Computed values

Q: What does derived from HSE06, and from the study of a defect (r2SCAN, against HSE06's band edges, with one trapped carrier's self-interaction removed) give for the Si_Al defect in CdInAlGeP4 [I-4, no. 82]?
A: The ionized donor formation energy with the Fermi level at the conduction band minimum is 1.45 eV.

Task: estimate the r2SCAN result for the (2 0 1) facet of Ni5Si4 [P2_1/m, no. 11] (spin polarization neglected).
Answer: WF 5.00 eV

Task: estimate the HSE06 result for Mg2Sc2Sn2O9 [P-3, no. 147].
Answer: theoretical band gap E_g 4.34 eV

Q: What does r2SCAN give for the (1 0 -1) facet of CaMg2F6 [C2/m, no. 12]?
A: The γ_surf is 0.58 J/m^2.

Q: What does HSE06 give for YBO3 [R-3c, no. 167]?
A: The magnetization M is 0.00 μB/atom.

Q: What does r2SCAN+rVV10 give for NaBiS2 [P4_12_12, no. 92]?
A: The magnetization M is 0.00 μB/atom.

Q: What does HSE06 give for Cs2BaZn4Ga4Sb8O32 [P1]?
A: The theoretical smallest direct gap is 3.38 eV.

Q: What does r2SCAN+rVV10 give for TiTe2 [P6_3mc, no. 186]?
A: The mean atomic volume is 27.8 A^3/atom.
Measurements on TiTe2 (P-3m1) find a volume of 26.76 Å³/atom (diffraction).